Calculated properties

Ge5 O28 Si3 Y8 [P1] was studied in LDA, where its mean electron mass equals 0.50 m_e.
Within r2SCAN+rVV10, Cs2 I6 Po1 [Fm-3m] is found to have a volume of 45 Å³/atom. Experiment gives it a volume of 45.52 Å³/atom (diffraction).
Neutral Li on the Ta site in LiBa4Ta3O12 (lithium barium tantalum oxide) [Im-3m] (cell size N_atoms = 40) was studied in HLE16, where its net spin moment of the cell equals 4 μB and its largest spin moment on one atom equals 0.903 μB.
Within PBEsol, a Sn dopant on a Ta site (site 3 of 3) in HfTa5C6 (hafnium tantalum carbide) [C2/m] (substitution level 1/15) (remark: doubtful) is found to have a density of states within about 0.4 eV of the Fermi level of 0.268 states/eV per atom.
Within r2SCAN+rVV10, an isolated sheet of ScTl5S4 (scandium thallium sulfide) [C2/m] (1 monolayer) is found to have an electron affinity of 3.8 eV.
Within HSE06, H2 S1 Se1 Y2 [P-3m1] is found to have a computed widest gap near the Fermi level of 2.817 eV and a computed gap between filled and empty levels of 2.817 eV.
Neutral In on the Ga site in Ga1 In3 P2 Sb2 [R3m] (cell size N_atoms = 32) was studied in r2SCAN, where its density of states within about 0.4 eV of the Fermi level equals 0.034 states/eV per atom.
Within r2SCAN, Au5AgSb [P4/mmm] is found to have a lattice constant a of 4.050 Å and a lattice constant c of 8.393 Å.